monoclinic Hf2TaNi2Si3 in Cm, (001) plane strained biaxially by -1.6%
functional: SevenNet-0 (machine-learned potential)
volume per atom: 14.6 Å^3/atom

orthorhombic Zr2Ti2NbN5 in Immm, P = 4 GPa
functional: SevenNet-l3i5 (machine-learned potential)
volume per atom: 10.8 Å^3/atom

O3-NaCoO2 in R-3m
functional: PBEsol
volume per atom: 9.3 Å^3/atom

orthorhombic LiAg3O2 in Ibam, (001) plane strained biaxially by +1%
functional: SevenNet-l3i5+D3(BJ) (machine-learned potential)
volume per atom: 14.2 Å^3/atom
measured: unstrained LiAg3O2 (Ibam): volume 14.10 Å³/atom (diffraction)

trigonal InAl2Sb3 in P3m1
functional: r2SCAN
volume per atom: 31.3 Å^3/atom

tetragonal MgLa6Al in P4/mmm, +1% axial strain in the [001] direction
functional: PBEsol
volume per atom: 30.4 Å^3/atom

hexagonal Na2CdSnO4 in P-6m2
functional: MACE-MPA-0 (machine-learned potential)
volume per atom: 15.4 Å^3/atom

GeC7 in P-43m
functional: GFN1-xTB (tight binding)
volume per atom: 7.1 Å^3/atom

rhombohedral CdHgSSe in R3m, +1.6% axial strain in the [0001] direction
functional: LAK
volume per atom: 29.2 Å^3/atom

B5AlN6 in R3, +2% uniaxial strain along [0001]
functional: LDA
volume per atom: 6.6 Å^3/atom

monoclinic TiWO5 in Pm, (001) plane strained biaxially by +2%
functional: PET-OMat-S (machine-learned potential)
volume per atom: 12.7 Å^3/atom

tetragonal ZnSnO2 in P4mm
functional: PBE+D3(BJ)
volume per atom: 16.8 Å^3/atom